Computed values

Experimentally, unstrained Mg2Si (Fm-3m) has a highest zone-centre phonon of 266.9 cm⁻¹ (300 K, infrared-active TO mode).
Q: What does PET-OMAD-S (machine-learned potential) give for Mg2Si [Fm-3m, cubic] (+2.4% axial strain in the [001] direction) (remark: without LO-TO splitting)?
A: The highest optical phonon frequency at Γ is 271 cm⁻¹.

Q: What does GGA-PBEsol give for Ba2RhTaO6 [Fm-3m, cubic]?
A: The ΔH_f is -2.56 eV/atom.

Q: What does LDA give for CuAgAl2Te4 [I-4]?
A: The ΔH_f is -0.30 eV/atom.

Task: estimate the HSE result for HgMg4S5 [I-4m2, tetragonal].
Answer: Debye temperature (elastic) 291.2 K